Simulation summary

DFT-r2SCAN run on HfTaSnO6 in Imm2, no. 44 finished: crystal density = 9.854 g/cm³, average nearest-neighbour interatomic distance = 2.147 angstrom, unit-cell parameter a = 3.567 angstrom, lattice constant b = 5.089 angstrom, cell parameter along the c axis = 10.66 angstrom, average distance from the Sn site to its 8 nearest neighbors = 2.237 angstrom
DFT-r2SCAN run on magnesium silicon nitride in P-6m2, no. 187 finished: crystal density = 2.561 g/cm³, average nearest-neighbour interatomic distance = 1.854 angstrom, unit-cell parameter a = 3.211 angstrom, cell parameter along the c axis = 5.841 angstrom, average distance from the Mg site to its 3 nearest neighbors = 1.854 angstrom [experiment: MgSiN2 (Pna21): density = 3.12 g/cm³ (X-ray density, X-ray powder diffraction)]
DFT-PBE run on Cs2BaPbBr6 in P4/mmm finished: crystal density = 3.831 g/cm³, average nearest-neighbour interatomic distance = 3.284 angstrom, unit-cell parameter a = 6.185 angstrom, cell parameter along the c axis = 12.35 angstrom, average distance from the Br site to its 2 nearest neighbors = 3.091 angstrom
DFT-PBEsol run on CoRuCu4 in R-3m, no. 166 finished: crystal density = 8.198 g/cm³, average nearest-neighbour interatomic distance = 2.356 angstrom, unit-cell parameter a = 3.735 angstrom, cell parameter along the c axis = 20.83 angstrom, average distance from the Ru site to its 8 nearest neighbors = 2.462 angstrom
DFT-PBEsol run on langasite-type Ba3Ga3Si2TaO14 finished: crystal density = 5.541 g/cm³, average nearest-neighbour interatomic distance = 1.857 angstrom, unit-cell parameter a = 8.506 angstrom, cell parameter along the c axis = 5.176 angstrom, average distance from the Ta site to its 6 nearest neighbors = 1.982 angstrom [experiment: a = 8.515, c = 5.192 Å (298 K, diffraction)]
DFT-PBEsol run on MnWO4 in Cmmm, spins alternating (110) planes finished: crystal density = 7.882 g/cm³, average nearest-neighbour interatomic distance = 1.946 angstrom [experiment: MnWO4 (P2/c): density = 7.2 g/cm³]
DFT (LDA) run on BeGeSb2 in R3m, no. 160 finished: crystal density = 5.582 g/cm³, average nearest-neighbour interatomic distance = 2.461 angstrom, unit-cell parameter a = 4.091 angstrom, cell parameter along the c axis = 20.02 angstrom, average distance from the Sb site to its 4 nearest neighbors = 2.522 angstrom
DFT-PBEsol run on ordered AlSb0.5As0.5 in P-4m2, no. 115 finished: crystal density = 4.000 g/cm³, average nearest-neighbour interatomic distance = 2.535 angstrom, unit-cell parameter a = 4.190 angstrom, cell parameter along the c axis = 5.926 angstrom, average distance from the Al site to its 4 nearest neighbors = 2.568 angstrom
DFT-r2SCAN run on Ca2OF2 in Cmmm, no. 65 finished: crystal density = 3.102 g/cm³, average nearest-neighbour interatomic distance = 2.303 angstrom, unit-cell parameter a = 3.549 angstrom, lattice constant b = 13.36 angstrom, cell parameter along the c axis = 3.030 angstrom, average distance from the Ca site to its 6 nearest neighbors = 2.366 angstrom
DFT-PBEsol run on divanadium pentoxide in Pmm2, no. 25 finished: crystal density = 4.134 g/cm³, average nearest-neighbour interatomic distance = 1.745 angstrom, unit-cell parameter a = 3.544 angstrom, lattice constant b = 6.962 angstrom, cell parameter along the c axis = 5.921 angstrom, average first-shell bond length around the V site = 1.892 angstrom [experiment: V2O5 (orthorhombic, Pmmn): density = 3.35 g/cm³]
PBE+D3(BJ) run on SnSbF in P-6m2, no. 187 finished: crystal density = 7.083 g/cm³, average nearest-neighbour interatomic distance = 2.817 angstrom, unit-cell parameter a = 4.607 angstrom, cell parameter along the c axis = 3.310 angstrom, average distance from the Sb site to its 3 nearest neighbors = 3.133 angstrom
r2SCAN+D3(BJ) run on ScB5N6 in P-62m, no. 189 finished: crystal density = 2.677 g/cm³, average nearest-neighbour interatomic distance = 1.504 angstrom, unit-cell parameter a = 4.613 angstrom, cell parameter along the c axis = 6.161 angstrom, average distance from the Sc site to its 3 nearest neighbors = 1.952 angstrom
DFT-PBEsol run on Au3Mg in Pm-3m, no. 221 finished: crystal density = 15.10 g/cm³, average nearest-neighbour interatomic distance = 2.881 angstrom, unit-cell parameter a = 4.075 angstrom, average distance from the Mg site to its 12 nearest neighbors = 2.881 angstrom
rev-vdW-DF2 run on MoSSe in P3m1, no. 156 finished: crystal density = 6.055 g/cm³, average nearest-neighbour interatomic distance = 2.468 angstrom, unit-cell parameter a = 3.223 angstrom, cell parameter along the c axis = 6.310 angstrom, average distance from the Mo site to its 6 nearest neighbors = 2.494 angstrom
PBE+D3(BJ) run on AgBiSbI in R3m, no. 160 finished: crystal density = 7.774 g/cm³, average nearest-neighbour interatomic distance = 2.974 angstrom, unit-cell parameter a = 4.285 angstrom, cell parameter along the c axis = 22.79 angstrom, average distance from the Sb site to its 6 nearest neighbors = 3.013 angstrom
DFT-PBEsol run on ordered Al0.5InGa0.5Se3 in R3, no. 146 finished: crystal density = 5.774 g/cm³, average nearest-neighbour interatomic distance = 2.557 angstrom, unit-cell parameter a = 6.678 angstrom, cell parameter along the c axis = 17.88 angstrom, average distance from the Se site to its 4 nearest neighbors = 2.673 angstrom
DFT-PBEsol run on Hf3Nb3CN5 in P4mm finished: crystal density = 11.21 g/cm³, average nearest-neighbour interatomic distance = 2.196 angstrom, unit-cell parameter a = 3.151 angstrom, cell parameter along the c axis = 13.38 angstrom, average distance from the Hf site to its 6 nearest neighbors = 2.227 angstrom
PBE+D3(BJ) run on ordered ReS1.5Se0.5 in Pm, no. 6 finished: crystal density = 8.466 g/cm³, average nearest-neighbour interatomic distance = 2.408 angstrom, unit-cell parameter a = 7.263 angstrom, lattice constant b = 3.045 angstrom, cell parameter along the c axis = 9.779 angstrom, β (conventional cell) = 96.64 degrees
DFT-PBE run on Au4Co2Pd3Sb3 in P3m1, no. 156 finished: crystal density = 10.93 g/cm³, average nearest-neighbour interatomic distance = 2.588 angstrom, unit-cell parameter a = 4.149 angstrom, cell parameter along the c axis = 16.21 angstrom, average first-shell bond length around the Co site = 2.487 angstrom
DFT-PBEsol run on bismuth scandium oxide in P4mm, no. 99, at a pressure of 5 GPa finished: crystal density = 7.444 g/cm³, average nearest-neighbour interatomic distance = 2.039 angstrom, d_min(Bi–any atom) = 2.305 angstrom
DFT-PBE run on ordered Mg0.5Zn0.5Al2O4 in F-43m, no. 216, under uniaxial strain of -1% in the [001] direction finished: crystal density = 3.975 g/cm³, average nearest-neighbour interatomic distance = 1.930 angstrom, shortest Mg nearest-neighbour distance = 1.960 angstrom, largest Mg–ligand distance in the first coordination shell = 1.960 angstrom, average Poisson strain = 0.356 %
DFT-PBEsol run on Mg4S2SeTe in P3m1 finished: crystal density = 2.957 g/cm³, average nearest-neighbour interatomic distance = 2.506 angstrom, unit-cell parameter a = 4.200 angstrom, cell parameter along the c axis = 13.52 angstrom, average distance from the Mg site to its 4 nearest neighbors = 2.567 angstrom
DFT-PBEsol run on cubic zirconium(IV) oxide finished: crystal density = 6.302 g/cm³, average nearest-neighbour interatomic distance = 2.193 angstrom, unit-cell parameter a = 5.064 angstrom, average distance from the Zr site to its 8 nearest neighbors = 2.193 angstrom [experiment: density = 6.09 g/cm³ (cubic fluorite), a = 5.07 Å (fluorite)]
DFT-PBEsol run on Cu2NiAl in Fm-3m finished: crystal density = 7.548 g/cm³, average nearest-neighbour interatomic distance = 2.477 angstrom, unit-cell parameter a = 5.721 angstrom, average distance from the Al site to its 8 nearest neighbors = 2.477 angstrom